{"compound": "Hf-Rh-Au compound HfRh2Au", "space_group": "P4/mmm, #123", "method": "r²SCAN", "atomic volume [Å³/atom]": 15.8}
{"compound": "Ba1 Ga2 O7 Sb2", "space_group": "R32, #155", "method": "r²SCAN+rVV10", "atomic volume [Å³/atom]": 17.8}
{"compound": "melilite-type Sr2ZnSi2O7", "method": "r²SCAN", "atomic volume [Å³/atom]": 13.8}
{"compound": "Na2HgSnSe4", "space_group": "I-4", "method": "r²SCAN+rVV10", "atomic volume [Å³/atom]": 29.8}
{"compound": "praseodymium neodymium telluride PrNdTe", "space_group": "I4/mmm, #139", "method": "r²SCAN+rVV10", "atomic volume [Å³/atom]": 30.3}
{"compound": "β-Bi2Ti4O11", "method": "HSE", "atomic volume [Å³/atom]": 12.1, "observed": "volume = 12.24 Å³/atom (diffraction)"}
{"compound": "silver cadmium vanadium oxide AgCdVO4", "space_group": "Pnma, #62", "method": "r²SCAN+rVV10", "atomic volume [Å³/atom]": 13.2, "observed": "volume = 13.29 Å³/atom (diffraction)"}
{"compound": "cubic CaTiO3", "space_group": "Pm-3m, #221", "method": "r²SCAN", "atomic volume [Å³/atom]": 11.4, "observed": "CaTiO3 (Pnma): volume = 11.18 Å³/atom (298 K, diffraction)"}
{"compound": "Li-Pu-Ir compound LiPu4Ir3", "space_group": "Im-3m, #229", "method": "r²SCAN", "atomic volume [Å³/atom]": 20.7}
{"compound": "ScZr3N4", "space_group": "Cmmm", "method": "r²SCAN", "atomic volume [Å³/atom]": 11.9}
{"compound": "BaAuO2", "space_group": "C2/m", "method": "r²SCAN", "atomic volume [Å³/atom]": 18.1}
{"compound": "As7 In8 Sb1", "space_group": "F-43m, #216", "method": "r²SCAN", "atomic volume [Å³/atom]": 29.3}
{"compound": "gadolinium nickel chloride Gd2Ni2Cl", "space_group": "P63/mmc, #194", "method": "r²SCAN+rVV10", "atomic volume [Å³/atom]": 20.9}
{"compound": "HfTe", "space_group": "P-6m2", "method": "r²SCAN", "atomic volume [Å³/atom]": 23.4}
{"compound": "BaAgGa", "space_group": "P213", "method": "r²SCAN", "atomic volume [Å³/atom]": 29.0}
{"compound": "LaZnAl3", "space_group": "I4mm", "method": "r²SCAN", "atomic volume [Å³/atom]": 20.3}
{"compound": "vanadium oxide VO", "space_group": "Pmmn, #59", "method": "r²SCAN+U", "atomic volume [Å³/atom]": 10.0, "observed": "VO (Fm-3m): volume = 8.57 Å³/atom (diffraction)"}
{"compound": "PdP2O6", "space_group": "Pmna", "method": "r²SCAN+rVV10", "atomic volume [Å³/atom]": 13.0, "observed": "volume = 13.41 Å³/atom (diffraction)"}
{"compound": "Nb8 Rh1 Sb4 Si2", "space_group": "I-42m, #121", "method": "r²SCAN", "atomic volume [Å³/atom]": 18.1}
{"compound": "stannite-type Ag2ZnGeS4", "method": "r²SCAN+rVV10", "atomic volume [Å³/atom]": 21.1}
{"compound": "Pa-Pb compound PaPb3", "space_group": "Pm-3m, #221", "method": "OFR2", "atomic volume [Å³/atom]": 26.7}
{"compound": "FeCoB", "space_group": "Fmmm", "method": "r²SCAN", "atomic volume [Å³/atom]": 8.8}
{"compound": "stannite Cu2HgGeTe4", "space_group": "I-42m", "method": "r²SCAN+rVV10", "atomic volume [Å³/atom]": 28.2}
{"compound": "Y-Cu-Zn compound YCu4Zn8", "space_group": "I4/mmm, #139", "method": "r²SCAN", "atomic volume [Å³/atom]": 14.2}
{"compound": "As2 Ba2 Ge1", "space_group": "P21/c, #14", "method": "r²SCAN", "atomic volume [Å³/atom]": 31.8}
{"compound": "PrAg2Sn2", "space_group": "I4/mmm", "method": "r²SCAN+rVV10", "atomic volume [Å³/atom]": 23.8}
{"compound": "niobium nitride Nb5N6", "space_group": "P63/mcm, #193", "method": "r²SCAN", "atomic volume [Å³/atom]": 11.1, "observed": "volume = 11.02 Å³/atom (diffraction)"}
{"compound": "yttrium technetium silicide YTcSi", "space_group": "P4/nmm, #129", "method": "r²SCAN", "atomic volume [Å³/atom]": 19.2}
{"compound": "Ca2 F1 P1", "space_group": "Pnma, #62", "method": "HSE", "atomic volume [Å³/atom]": 21.0}
{"compound": "Co-Ni compound Co5Ni4", "space_group": "I4/mmm, #139", "method": "r²SCAN", "atomic volume [Å³/atom]": 10.6}
{"compound": "barium strontium tantalum oxide Ba3SrTa2O9", "space_group": "P63/m, #176", "method": "HSE", "atomic volume [Å³/atom]": 16.5, "observed": "volume = 16.35 Å³/atom (diffraction)"}
{"compound": "copper hafnium telluride Cu4HfTe4", "space_group": "P-43m, #215", "method": "r²SCAN+rVV10", "atomic volume [Å³/atom]": 24.4}